HSE06 predicts that a (100)-oriented ordered GaAs0.8Sb0.2 surface (I-4m2, tetragonal) (6.1 Å film) has a theoretical electronic band gap of 0.52 eV.

HSE06 gives a (010)-oriented MnAlSi surface (Pnma, orthorhombic) (4.5 Å film) a theoretical electronic band gap of 0.00 eV.

PBEsol predicts that Sc2CoSi2 (C2/m, monoclinic) has a theoretical electronic band gap of 0.00 eV.

revPBE0 predicts that Cu4TiTe4 (I-42m) has a theoretical electronic band gap of 2.36 eV.

r2SCAN+SOC gives a (100)-oriented Ce2Pd2Pb surface (P4/mbm, tetragonal) (11.7 Å film) a theoretical electronic band gap of 0.00 eV.

vdW-DF-cx gives HfCrP (Pnma, orthorhombic) a theoretical electronic band gap of 0.00 eV.

HSE06 predicts that Cd5ZnS4TeSe (Pm, monoclinic) has a theoretical electronic band gap of 1.29 eV.

MS1 gives Ca2Ir2Ga (Immm, orthorhombic) a theoretical electronic band gap of 0.00 eV.

HSE12s predicts that a (110)-oriented Fe5Pt2PdNi2 surface (Pmmm, orthorhombic) (8.5 Å film) has a theoretical electronic band gap of 0.00 eV.

LAK predicts that the (0001) surface of Mg3Bi2 (R-3c) (8.6 Å film) has a theoretical electronic band gap of 0.98 eV. Measurements on Mg3Bi2 (amorphous) find an optical gap of 0.26 eV (film, 85 K, as deposited, unannealed, optical absorption).

HSE06 gives a (100)-oriented Fe3Pt2Ni surface (C2/m, monoclinic) (12.8 Å film) a theoretical electronic band gap of 0.00 eV.

HISS gives a (100)-oriented HfVGa surface (P4/nmm, tetragonal) (5.5 Å film) a theoretical electronic band gap of 0.00 eV.

HSE06 predicts that a (100)-oriented Ni3Cu surface (Imm2, orthorhombic) (7.4 Å film) has a theoretical electronic band gap of 0.00 eV.

HSE06 predicts that KRb2Tl3I6 (C2/m, monoclinic) has a theoretical electronic band gap of 3.87 eV.

HSE06 gives the (010) surface of ZnGaNO (Pmc21) (5.6 Å film) a theoretical electronic band gap of 2.80 eV.

r2SCAN+rVV10 gives a (110)-oriented Mo2RhNi surface (Pmmm, orthorhombic) (6.6 Å film) a theoretical electronic band gap of 0.00 eV.

HISS+SOC gives the (100) surface of RbKBi2O4 (C2) (6.5 Å film) a theoretical electronic band gap of 3.74 eV.

DSH gives Be2Zn2TeS3 (Cm, monoclinic) a theoretical electronic band gap of 2.46 eV.

r2SCAN predicts that a (11-20)-oriented Sc4GaC2Bi surface (P-6m2, hexagonal) (6.7 Å film) has a theoretical electronic band gap of 0.00 eV.

HSE06 predicts that a (010)-oriented Sc5Bi surface (Cmmm, orthorhombic) (20.9 Å film) has a theoretical electronic band gap of 0.00 eV.

PBEsol gives a (11-20)-oriented AgAl6 surface (R-3m, rhombohedral) (4.3 Å film) a theoretical electronic band gap of 0.00 eV.

WC gives a (010)-oriented OsBiSe surface (P21/c, monoclinic) (16.0 Å film) (remark: doubtful: the gap is so narrow that the bands may be crossed or inverted) a theoretical electronic band gap of 0.13 eV.

r2SCAN+rVV10 gives a (010)-oriented Sc3BiS6 surface (P21/m, monoclinic) (5.6 Å film) a theoretical electronic band gap of 2.04 eV.

HSE06 predicts that a (100)-oriented CsCdAs surface (P4/nmm, tetragonal) (6.9 Å film) has a theoretical electronic band gap of 0.84 eV.

r2SCAN predicts that Pd5S2 (C2/c, monoclinic) has a theoretical electronic band gap of 0.00 eV.

HSE06 gives a (010)-oriented AgCuNiSn surface (P21/m, monoclinic) (6.5 Å film) a theoretical electronic band gap of 0.00 eV.

PBEsol+DMFT predicts that TiFeCoGa (F-43m, cubic) has a theoretical electronic band gap of 0.00 eV.

HSE06 gives a (10-10)-oriented RhIn2 surface (P-62m, hexagonal) (12.8 Å film) a theoretical electronic band gap of 0.00 eV.

r2SCAN+D3(BJ) gives a sheet of Ti2VSn2S10 (C2/m) (1 layer) a theoretical electronic band gap of 0.30 eV.

r2SCAN gives Pb2Si (Fm-3m, cubic) a theoretical electronic band gap of 0.00 eV.

HISS predicts that the (11-20) surface of ZnAlAsS (R3m) (7.8 Å film) has a theoretical electronic band gap of 3.10 eV.

HISS+SOC gives a (110)-oriented scandium niobate surface (C2/m, monoclinic) (7.4 Å film) a theoretical electronic band gap of 6.12 eV. When bulk ScNbO4 (monoclinic wolframite-type, P2/c) is measured, the band gap is 4.8 eV (powder, UV-vis diffuse reflectance).